r²SCAN gives hexagonal ordered Fe$_{3}$Al$_{0.5}$Ga$_{0.5}$Si$_{2}$ (P6/mmm) a magnetization M of 0.8 μB per atom. HSEsol predicts that tetragonal NpGa$_{3}$ (P4/mmm) (uniaxial [110] strain of +2.25%) (remark: not the ground state) has a magnetization M of 0.0 μB per atom. PBEsol predicts that rhombohedral RuPt$_{2}$AgCu$_{4}$ (R$\bar{3}$m) ((11$\bar{2}$0) biaxial strain, ε = +1%) has a magnetization M of 0.2 μB per atom. WC gives hexagonal Co$_{3}$N (tricobalt nitride) (P6$_{3}$22) (FM ordering) a magnetization M of 0.6 μB per atom. rev-vdW-DF2 predicts that trigonal WVSSe$_{2}$Te (P3m1) (with the lattice vectors of WMoSSe$_{2}$Te) has a magnetization M of 0.1 μB per atom. r²SCAN predicts that USn (R-3m) (+0.8% uniaxial strain along [0001]) has a magnetization M of 1.2 μB per atom. PBEsol predicts that MnFeIr2Co2In2 (I222) has a magnetization M of 1.1 μB per atom. PBEsol predicts that tetragonal MnFe$_{5}$Al$_{4}$ (P4/mmm) has a magnetization M of 0.4 μB per atom. r2SCAN+D3(BJ) gives trigonal Ti$_{3}$VS$_{3}$Se$_{5}$ (P3m1) a magnetization M of 0.1 μB per atom. PBEsol gives orthorhombic MoNb$_{5}$Co$_{4}$Ni$_{2}$ (Imm2) a magnetization M of 0.0 μB per atom. r²SCAN gives tetragonal MgAu$_{2}$CoC (P4/mmm) a magnetization M of 0.3 μB per atom. HSE06 predicts that LaCeCu2Ge2 (P-6m2) has a magnetization M of 0.2 μB per atom. PBEsol gives hexagonal URhAl (P$\bar{6}$2m) (under uniaxial strain of +2.25% in the [0001] direction, other dimensions fixed) a magnetization M of 0.6 μB per atom. In experiments on unstrained URhAl (P-62m), the saturation moment per atom is 0.35 μB (single crystal, 2 K, SQUID magnetometry). r²SCAN gives tetragonal Li$_{3}$CrO$_{8}$ (I$\bar{4}$2m) a magnetization M of 0.1 μB per atom. BLYP gives cubic Ba$_{2}$SrRhSe$_{6}$ (Fm$\bar{3}$m) a magnetization M of 0.0 μB per atom. vdW-DF predicts that Sr2CoB2O6 (C2/m) has a magnetization M of 0.3 μB per atom. PBEsol gives tetragonal VPt$_{4}$Ge$_{3}$ (I4/mmm) a magnetization M of 0.2 μB per atom. MS-PBEl gives tetragonal Pr$_{2}$Zr$_{2}$O$_{5}$S$_{2}$ (I4/mmm) a magnetization M of 0.4 μB per atom. r2SCAN+rVV10 gives ReTe2 (P-3m1) a magnetization M of 0.5 μB per atom. r²SCAN gives FePt3 (P4/mmm) a magnetization M of 0.0 μB per atom. In the lab, FePt3 (disordered, Fm-3m) shows a saturation moment per atom of 1 μB (disordered by plastic deformation, 24.9 at.% Fe). r²SCAN gives monoclinic Pd$_{4}$CoIr$_{7}$ (C2) a magnetization M of 0.3 μB per atom. LDA gives trigonal Cu$_{5}$Co$_{7}$ (P3m1) a magnetization M of 0.9 μB per atom. PBEsol+SOC predicts that tetragonal SmLa$_{2}$O$_{4}$Cl (P4/mmm) has a magnetization M of 0.6 μB per atom. LDA predicts that trigonal VInSbF$_{6}$ (P3) (FM configuration) has a magnetization M of 0.3 μB per atom. r²SCAN predicts that tetragonal Rb$_{3}$NiO$_{2}$ (P4$_{2}$/mnm) has a magnetization M of 0.2 μB per atom. MS2 predicts that MnNiS2O8 (P-3m1) has a magnetization M of 0.6 μB per atom. LDA predicts that UCo4In (F-43m) has a magnetization M of 0.0 μB per atom. PBEsol predicts that tetragonal FeB (iron monoboride) (I4$_{1}$/amd) (at 10 gigapascals) has a magnetization M of 0.6 μB per atom. In experiments on FeB (Pnma) at ambient pressure, the saturation moment per atom is 0.56 μB (extrapolated to 0 K). HSE06 gives rhombohedral KGdTe$_{2}$ (R$\bar{3}$m) (under uniaxial strain of +1.5% in the [1$\bar{1}$00] direction, other dimensions fixed) a magnetization M of 1.8 μB per atom. HISS predicts that triclinic MnAu$_{2}$Ag$_{6}$ (P$\bar{1}$) (uniaxial [100] strain of +1%) has a magnetization M of 0.5 μB per atom. MVS gives Mn3CdO4 (Pmmm) (remark: not the ground state) a magnetization M of 1.9 μB per atom. LDA+U predicts that BaFeSb2O6 (R3) has a magnetization M of 0.4 μB per atom.